{"formula": "ordered Zr0.5Ti0.5Pb", "sg": "No. 51", "case": "+1% uniaxial strain along [100]", "xc": "DFT-PBE", "density of states within about 0.2 eV of the Fermi level [states/eV per atom]": 0.519}
{"formula": "MgDy", "sg": "No. 221", "xc": "DFT-PBEsol", "lattice constant a [Å]": 3.771, "density [g/cm³]": 5.785, "mean distance to the nearest neighbour [Å]": 3.266, "lab value": "a = 3.786 Å (diffraction)"}
{"formula": "SbTaCl8", "sg": "No. 10", "xc": "PBE+D3(BJ)", "mean distance from the Cl site to its first shell of neighbours [Å]": 2.400}
{"formula": "ordered As2S1.5Se1.5", "sg": "No. 8", "case": "-1.5% biaxial strain in the (100) plane", "xc": "PBE+D3(BJ)", "lattice constant a [Å]": 13.18, "lattice constant b [Å]": 3.608, "lattice constant c [Å]": 8.973, "density [g/cm³]": 4.948, "mean distance to the nearest neighbour [Å]": 2.451, "shortest distance from As to its first shell of neighbours [Å]": 2.307, "lab value": "unstrained As2S1.5Se1.5 (amorphous): density = 3.92 g/cm³"}